With r2SCAN+rVV10, we obtain for half-Heusler FeTiSb a ΔHf of -0.4 eV/atom. Calculations on Nb5ZrC5 in C2/m, No. 12 with r2SCAN yield a net magnetic moment μ of 0.0 μB/atom. With r2SCAN, we obtain for Pt3AuBi8 in R-3 a ΔHf of -0.2 eV/atom. With HSE06, on the structure from r2SCAN, we obtain for BiBa4AsO in I4mm, No. 107 an ε∞ (HSE06) of 7.84. With r2SCAN, we obtain for SnGaNi14 in P4/mmm, No. 123 a bulk modulus of 202 GPa. With r2SCAN, we obtain for Pt5Mn in Cmmm, No. 65 an intermediate-to-maximum principal plasma frequency ratio of 0.92, a flat-surface solar absorptance of 29 %, a visible light transmittance of a film 200 nm thick of 0.00 %, a quasi-static Q_LSPR (−ε1/ε2) at 555 nm of 0.50, a reflectivity R(λ = 555 nm) of 67 % and a polarization contrast in reflectance at 555 nm of 1 points. With r2SCAN, we obtain for ScTbS3 in Pnma, No. 62 a bulk modulus of 82 GPa. With r2SCAN+DMFT at 600 K with a fixed double counting, paramagnetic, from the conductivity under 0.5 eV, we obtain for Fe2TmSi2 in I4/mmm, No. 139 a DMFT plasma frequency from the optical conductivity below 0.5 eV of 3.84 eV. With r2SCAN, we obtain for Ga2Cd4O7 in P63/mmc, No. 194 a G-modulus of 12 GPa and a Young's modulus E of 35 GPa. Calculations on spinel Sc2ZnO4 with r2SCAN+rVV10 yield a maximum acousto-optic figure of merit M2 for longitudinal waves of 0.46 10⁻¹⁵ s³/kg, a largest Brillouin scattering figure of merit n⁷p²/ρv of 42.2 10⁻⁹ m² s/kg, a dn_avg/dP of 0.14 10⁻³ per GPa and a max. stress optical coefficient (SOC) of 4.60 per TPa. Calculations on Zn5Rb2As4 in Cmcm, No. 63 with r2SCAN yield a net magnetic moment μ of 0.0 μB/atom. With r2SCAN, we obtain for Ag2Pt in Immm, No. 71 a ΔHf of 0.0 eV/atom. With Boltzmann equation in r2SCAN+U, we obtain for CrAlO3 in C2/c, No. 15 (remark: without scattering by spins) a r2SCAN+U Boltzmann-transport phonon thermal conductivity anisotropy factor (highest/lowest direction) at T = 300 K of 1.27, a r2SCAN+U BTE phonon thermal conductivity κph in the direction of poorest heat conduction at 300 K of 27.65 W/(m·K) and a κl,avg at T = 300 K from r²SCAN+U of 30.96 W/(m·K). With r2SCANh, we obtain for InCuSeS in I212121, No. 24 a computed Eg of 0.9 eV. Experiment gives InCuSeS (alloy, I-42d) a band gap of 1.2 eV. With r2SCAN, we obtain for Al4FeLa in Pmma, No. 51 a ΔHf of -0.4 eV/atom. With HSE06+D3, we obtain for CrZnO4 in Cmcm, No. 63 a computed Eg of 3.5 eV. With r2SCAN, we obtain for IrNiSr3O6 in R-3c, No. 167 a ΔHf of -2.2 eV/atom. With r2SCAN, we obtain for the (10-17) surface of PbTi(BO3)2 in R-3 a surface energy of 0.6 J/m². With r2SCAN, we obtain for Ag3SmSe3 in R-3, No. 148 a ΔHf of -0.9 eV/atom. Calculations on In3Zr10Sb3 in P-62m, No. 189 with Ziman's formula (on r2SCAN's electron-phonon coupling, with PBEsol's spin-orbit correction) yield a d ln ρe-ph/dT at T = 300 K (r2SCAN, SOC-corrected where applicable) of 0.353 % per K. Calculations on the (100) surface of LiCa4B3N6 in Im-3m with r2SCAN yield a surface energy of 1.3 J/m². With HSE06, we obtain for Ga2CS in I-42d, No. 122 a computed smallest direct gap of 2.53 eV and a computed band-gap energy (incl. SOC) of 2.51 eV. With r2SCAN, we obtain for ZnNi3Sc3(130) in Cmcm, No. 63 (non-spin-polarized) a vacuum work function of 3.8 eV. Calculations on Al3Hf3C5 in P63/mmc, No. 194 with r2SCAN yield an atomic volume of 12 A^3/atom. Calculations on ZnPtSc(010) in Cmcm, No. 63 with r2SCAN yield a surface energy of 1.4 J/m². With r2SCAN+rVV10, we obtain for SnHg2Se4 in I-4, No. 82 a net magnetic moment μ of 0.0 μB/atom. With G0W0 from r2SCAN, we obtain for BiSnIn in Pnma, No. 62 a τe at 2 eV (G₀W₀) of 10.8 fs, an inelastic mean free path (IMFP) of 2 eV electrons from G₀W₀ of 8.3 nm, an inelastic mean free path (IMFP) of 5 eV electrons from G₀W₀ of 1.5 nm, a G0W0 quasiparticle lifetime of holes 2 eV below the Fermi level of 10.3 fs and a G0W0 hole inelastic mean free path at 2 eV of 7.2 nm. With Boltzmann equation in the hybrid HSE06, we obtain for Ga2Sc4O in I4/mmm, No. 139 (remark: without scattering by electrons; metallic, and in good metals electrons carry most of the heat; the lattice part leaves out scattering by electrons, so may be too high) a HSE06 Boltzmann-transport lattice thermal conductivity anisotropy (highest/lowest direction) at 300 K of 3.33, a lowest principal lattice thermal conductivity (LTC) at 300 K from an HSE06 phonon BTE calculation of 2.43 W/(m·K) and an average κL at 300 K (HSE06, BTE) of 6.20 W/(m·K). With r2SCAN, we obtain for Ti2K6O7 in P21/c, No. 14 a computed Eg of 4.1 eV. Calculations on the (105) surface of Mg3Ag2 in I4/mmm with r2SCAN yield a surface energy of 0.9 J/m². With r2SCAN, we obtain for ThSbTe in P4/nmm, No. 129 an intrinsic coherence length ξ0 from r²SCAN of 6044 nm, a r2SCAN London penetration depth λL in the clean limit of 56 nm, an electron–phonon coupling constant times mean square phonon energy of 53.8 meV² and an Allen-Dynes logarithmic average frequency ωln calculated with the r2SCAN functional of 10.7 meV. With r2SCAN, from the Fermi surface, we obtain for BaMg5Al2 in Immm a mean plasma frequency of 4.19 eV.